* Ba$_2$HfTiO$_6$ (space group #225): HSE theoretical smallest valence-to-conduction band separation at the same k-point 3.99 eV
* CsAcTe$_2$ (space group #166): HSE theoretical smallest valence-to-conduction band separation at the same k-point 2.89 eV
* pyrite-type SnO$_2$ (space group #205): r²SCAN theoretical smallest valence-to-conduction band separation at the same k-point 1.68 eV [lab value: SnO2 (rutile, P42/mnm): band gap = 3.8 eV (powder, UV-vis-NIR diffuse reflectance)]
* Pb$_4$O$_3$IF (space group #136): r2SCAN+rVV10 theoretical smallest valence-to-conduction band separation at the same k-point 1.76 eV
* TlO(NO3) (space group Pcca): HSE theoretical smallest valence-to-conduction band separation at the same k-point 1.42 eV
* NaLiS (space group P4/nmm): HSE theoretical smallest valence-to-conduction band separation at the same k-point 4.21 eV
* cubic perovskite LiBaF$_3$: HSE theoretical smallest valence-to-conduction band separation at the same k-point 8.78 eV [lab value: band gap = 9.8 eV]
* Ca$_4$Bi$_2$Se (space group #9): HSE theoretical smallest valence-to-conduction band separation at the same k-point 1.19 eV
* SrSnN$_2$ (space group #122): HSE theoretical smallest valence-to-conduction band separation at the same k-point 2.18 eV
* Rb$_2$LiTlCl$_6$ (space group #225): HSE theoretical smallest valence-to-conduction band separation at the same k-point 2.93 eV
* Rb$_2$Cd$_2$O$_3$ (space group #14): HSE theoretical smallest valence-to-conduction band separation at the same k-point 2.00 eV
* ThOCl (space group #166): r2SCAN+rVV10 theoretical smallest valence-to-conduction band separation at the same k-point 1.12 eV
* Sc$_2$CBr$_2$ (space group #166): HSE theoretical smallest valence-to-conduction band separation at the same k-point 1.49 eV
* LiBiO$_2$ (space group #72): HSE theoretical smallest valence-to-conduction band separation at the same k-point 3.23 eV
* LaRhO$_3$ (space group #167): HSE theoretical smallest valence-to-conduction band separation at the same k-point 2.28 eV [lab value: LaRhO3 (Pnma): band gap = 1.35 eV]
* Li$_2$Mg$_2$AlP$_3$ (space group #44): HSE theoretical smallest valence-to-conduction band separation at the same k-point 2.38 eV
* SnF$_3$ (space group #148): HSE theoretical smallest valence-to-conduction band separation at the same k-point 4.74 eV
* KLiY$_2$O$_4$ (space group #160): r²SCAN theoretical smallest valence-to-conduction band separation at the same k-point 4.51 eV
* CsNa$_2$PO$_4$ (space group #63): HSE theoretical smallest valence-to-conduction band separation at the same k-point 5.55 eV
* fluorite CdF$_2$: HSE theoretical smallest valence-to-conduction band separation at the same k-point 5.80 eV, theoretical band gap with SOC 5.20 eV [lab value: smallest direct gap = 8.4 eV, band gap = 7.8 eV (an indirect gap, at an unstated temperature)]
* Sr4Bi2O (space group I4/mmm): HSE theoretical smallest valence-to-conduction band separation at the same k-point 1.60 eV
* KPb$_2$(CO$_3$)$_2$F (space group #194): HSE06+D3 theoretical smallest valence-to-conduction band separation at the same k-point 4.85 eV, density 5.90 g/cm³, energy relative to competing phases -5 meV atom⁻¹ [lab value: band gap = 3.9 eV (UV-vis absorption edge), density = 5.807 g/cm³ (X-ray density)]
* IrK3Cl6 (space group #14): HSE theoretical smallest valence-to-conduction band separation at the same k-point 3.71 eV
* Mg2ZnI6 (space group P-31m): r2SCAN+rVV10 theoretical smallest valence-to-conduction band separation at the same k-point 2.95 eV
* K$_2$MoO$_4$ (space group #62): r²SCAN theoretical smallest valence-to-conduction band separation at the same k-point 4.97 eV
* Y$_2$Ge$_3$Cl$_{12}$ (space group #147): HSE theoretical smallest valence-to-conduction band separation at the same k-point 4.21 eV
* Mg$_2$Au$_3$PaO$_6$ (space group #193): HSE theoretical smallest valence-to-conduction band separation at the same k-point 2.99 eV
* ScNbO4 (space group P-421m): r²SCAN theoretical smallest valence-to-conduction band separation at the same k-point 3.26 eV [lab value: ScNbO4 (P2/c): optical gap = 4.8 eV (from a fit with excitons, not a Tauc plot, at room temperature, by diffuse reflectance, on a powder)]
* wurtzite GaN (space group P63mc): HSE theoretical smallest valence-to-conduction band separation at the same k-point 3.21 eV, density 6.11 g/cm³, energy relative to competing phases -554 meV atom⁻¹ [lab value: band gap = 3.3 eV (298 K), density = 6.07 g/cm³ (hexagonal)]
* TlGaF$_6$ (space group #148): HSE theoretical smallest valence-to-conduction band separation at the same k-point 5.09 eV
* Be$_2$AsI (space group #164): HSE06+D3 theoretical smallest valence-to-conduction band separation at the same k-point 1.71 eV, density 4.56 g/cm³, energy relative to competing phases 146 meV atom⁻¹
* Li4B3N3Te2 (space group P321): HSE06+D3 theoretical smallest valence-to-conduction band separation at the same k-point 3.49 eV, density 3.31 g/cm³, energy relative to competing phases 78 meV atom⁻¹